Calculated properties

crystal, symmetry, system, expt., theory, remark, result
ordered Hf₀.₅Zr₀.₂₅Ti₀.₂₅Se₂, P3m1, -, -, r2SCAN+D3(BJ), -, lowest optical phonon at the zone centre (negative if imaginary) 16.06 cm⁻¹
In2AlN3, P-3m1, -1.6% biaxial strain in the (0001) plane, -, DFT (PBEsol), -, volume 10.8 Å³ per atom
Ag₂HgGaF₆, C2/m, -, -, MGGAC, -, density of states within about 0.2 eV of the Fermi level 0.220 states/eV per atom
AgCNS, R3m, +1% uniaxial strain along [1-100], "unstrained AgCNS (C2/c): highest zone-centre phonon 2150 cm⁻¹ (powder, Raman)", r2SCAN meta-GGA, without LO-TO splitting, highest zone-center phonon 2204 cm⁻¹
RbPN₂, Fd3̄m, -, -, MN12-SX, -, calculated smallest direct gap 4.580 eV
Ca₃As₂P, P6̄2m, "ε = +1.5% along [0001], all other strain components zero", -, r2SCAN meta-GGA, -, lowest optical phonon at the zone centre (negative if imaginary) 90.53 cm⁻¹
HfZr2MoN4, P2/m, -, -, PET-OMat-S (machine-learned potential), -, volume 11.5 Å³ per atom
LuCr₂Si₂, I4/mmm, -, -, HSE06 hybrid DFT, -, formation energy -0.52 eV per atom